DFT results

Compound; Symmetry; System; measured; Functional; Remark; Result
Ta5Pt; C2/m; -; -; r²SCAN; -; "density 17.44 g/cm³; energy above competing phases 41 meV/atom; cohesive energy 7.88 eV/atom; states at Fermi level 0.61 per eV per atom"
huebnerite MnWO4; -; -; -; r2SCAN+U; -; "free energy of adsorbed OH 1.19 eV; overpotential of oxygen evolution 0.95 V; free energy of the step from OH to O 2.18 eV; distance from 1.6 eV of the free energy of the step from OH to O 0.58 eV"
ZnAl2; P-3m1; -; -; r²SCAN; -; "shear modulus 30 GPa; Young's modulus 81 GPa"
GaAl2N3; Cm; carriers: holes; -; HSE; -; "hole mass in HSE06, in the lightest direction 1.40 mₑ; hole mass in HSE06, in the heaviest direction 2.95 mₑ; assured density-of-states mass of the holes in HSE06 2.55 mₑ; complexity factor of the holes in HSE06 1.7; assured complexity factor of the holes in HSE06 1.7; least vertical distance from the holes' band to the next, near its edge, in HSE06 0.01 eV"
ThTa2O7; C2/m; -; -; the study of doping limits (r2SCAN, against HSE06's band edges); -; "n-type doping limit below the conduction-band bottom -0.49 eV; p-type doping limit above the valence-band top 1.72 eV"
Ag4HgGa3(SO4)8; C2/m; -; -; r2SCANh; -; formation energy -1.34 eV/atom
KCuHfS3 (010) surface; Cmcm; atoms: as cut; -; r2SCAN+rVV10; -; "semilocal ionisation energy 1.21 eV; semilocal electron affinity 0.26 eV"
ZnInGaSe4 (101) surface; I-4; -; -; r2SCAN+rVV10; -; surface energy 0.69 J/m2
In2Ga4O9; C2/m; -; -; r²SCAN; -; "shear modulus 67 GPa; Young's modulus 176 GPa"
Cs3Tl(TeO3)2; P-3; -; -; HSE; -; net magnetic moment 0.00 μB/atom
USbSe4; C2/m; -; -; r²SCAN; -; "density 6.03 g/cm³; energy above competing phases 36 meV/atom; cohesive energy 3.91 eV/atom"
Mg8InSb7F40; P1; start: r²SCAN; -; GW (G0W0 from r2SCAN); -; calculated band gap 7.53 eV
Zr4PtGa; I422; (211) surface; -; the study of a molecule's splitting in DFT (r2SCAN, on a path from the gas that only a learned potential relaxed); on the ZrPt side of (211); barrier to splitting gaseous H2O in r2SCAN 0.00 eV
SrCd15Be8O24; P1; -; -; r2SCANh; -; net magnetic moment 0.00 μB/atom
rutile SnO2; -; -; electronic permittivity 4.05 (average over crystal directions); r²SCAN; -; electronic permittivity by r2SCAN 4.12
BiPtTe; P213; (110) surface; -; r²SCAN; -; work function 4.78 eV
Gd2Mo4O15 (011) surface; P21/c; on: cation; -; r2SCAN+U; -; "adsorption energy of H2O on a metal or metalloid ion -1.28 eV; adsorption energy of NH3 on a metal or metalloid ion -1.30 eV; adsorption energy of H2O on a metal or metalloid ion less that of NH3 0.02 eV"
Sr2PtGe (10-1) surface; P21/m; -; -; RPBE; -; adsorption energy of CO by RPBE -1.38 eV
Ag2HgSnTe2S2 (001) surface; P1; -; -; r2SCAN+rVV10; -; surface energy 0.36 J/m2
TaSb3O7; P21; -; -; r²SCAN; -; bulk modulus 34 GPa
Y2Si2O7; Fd-3m; -; Y2Si2O7 (phase not stated): density 4.06 g/cm³; r²SCAN; -; "density 5.17 g/cm³; energy above competing phases 155 meV/atom; cohesive energy 6.74 eV/atom"
InAsO3; R3m; -; -; HSE06 with spin-orbit coupling; -; calculated band gap 4.29 eV
chalcopyrite AgInS2; -; -; band gap 1.87 eV (300 K); HSE; -; calculated least direct gap 1.48 eV
Y3ScO6; Ia-3; -; -; r2SCAN+rVV10; -; calculated band gap 4.28 eV
Ba4PtTi3O12; P3m1; -; -; r²SCAN; -; "shear modulus 75 GPa; Young's modulus 191 GPa"
Ag2Al2TeS3; C2; -; -; r²SCAN; -; calculated band gap 2.07 eV
BaSrMgTeO6; F-43m; -; -; an optimally tuned hybrid (PBE-based); -; "tuned share of exact exchange at short range 26.6 %; spread of the Wannier function that it's tuned on 1.63 Å²"
In2TiO5 (203) surface; Pnma; -; -; r²SCAN; -; surface energy 1.18 J/m2
HfSn2; P6222; (11-21) surface; -; r²SCAN; -; adsorption energy of whole H2O in r2SCAN -1.05 eV
Tl2CdTe2; P21/c; (100) surface; -; RPBE; relaxed again to a b axis 16% longer than its try's; adsorption energy of H by RPBE 1.57 eV
M-YTaO4; C2/c; -; band gap 5.0 eV (transmittance); r²SCAN; -; calculated band gap 4.62 eV
La5Pb2Sn2 (001) surface; Cmce; -; -; r2SCAN+rVV10; -; surface energy 0.97 J/m2